Calculated properties

We ran DFT (r2SCAN) on LaNaTe₂ [R3̄m, #166] and found that its volume is 34.9 Å³/atom. When AlTlCu₂Se₃S [P1, #1] is calculated with SevenNet-l3i5 (machine-learned potential), the volume is 23.3 Å³/atom. We ran r²SCAN+D3(BJ) on SnAlSe₃ [P3̄1m, #162] and found that its volume is 25.4 Å³/atom. When Li2TlGaTe4 [I-4] (-2% uniaxial strain along [001]) is calculated with PBEsol+D3, the volume is 30.4 Å³/atom. We ran DFT (r2SCAN) on MgS₂ [Pnnm, #58] and found that its volume is 19.3 Å³/atom. We ran DFT-PBEsol on Mg₂CaH₆ [P4/mmm, #123] (under biaxial strain of +1.6% in the (110) plane) and found that its volume is 11.9 Å³/atom. We ran WC on PtRu [Pm3̄m, #221] and found that its volume is 14.7 Å³/atom. We ran PET-OMAD-S (machine-learned potential) on Ti4C2SbP [P-6m2] and found that its volume is 13.3 Å³/atom. When ordered Ga₀.₅Al₀.₅P [P4̄m2, #115] (+3% [100] uniaxial strain) is calculated with PET-OMat-S (machine-learned potential), the volume is 21.2 Å³/atom. When AlNaPH [P6₃mc, #186] (P = 2.5 GPa) is calculated with DFT-PBEsol, the volume is 16.2 Å³/atom. When Hg₃NBr₃ [Pm, #6] is calculated with SOGGA, the volume is 26.2 Å³/atom. When Zr2SSeTe2 [P3m1] (-2% biaxial strain in the (0001) plane) is calculated with DFT (LDA), the volume is 24.3 Å³/atom. When ordered HfS₂Br₀.₅Cl₁.₅ [P1, #1] is calculated with HSE06+D3, the volume is 24.6 Å³/atom. When cobalt monoboride [Pnma, #62] (under biaxial strain of -1.5% in the (010) plane) is calculated with hybrid DFT (HSE06), the volume is 7.3 Å³/atom. As measured, unstrained CoB (Pnma) has a volume of 7.86 Å³/atom (diffraction). When Cu₂Rh [Fd3̄m, #227] is calculated with PET-OMat-S (machine-learned potential), the volume is 12.6 Å³/atom. We ran MS-PBEl on Ca2SSe [R-3m] (-1.5% uniaxial strain along [0001]) and found that its volume is 25.3 Å³/atom.